Computed values

| Compound | Symmetry | Functional | Remark | Result | lab value |
|---|---|---|---|---|---|
| monoclinic BiBaO3 | C2/m | DFT-PBEsol | without LO-TO splitting | ω_max(Γ) 480 cm⁻¹ | highest zone-centre phonon 570 cm⁻¹ (monoclinic distorted perovskite, Raman scattering) |
| kesterite ZnCu2GeSe4 | - | SevenNet-l3i5 (machine-learned potential) | - | cell volume per atom 23 Å³ per atom | ZnCu2GeSe4 (I-42m): volume 21.73 Å³/atom (diffraction) |
| ordered Hf0.5Ti0.5Se2 | Pmn2_1 | PET-OMat-S (machine-learned potential) | - | formation energy from the elements -1.0 eV per atom | - |
| GaIrZrMg | F-43m | DFT-PBEsol | - | formation energy from the elements -0.6 eV per atom | - |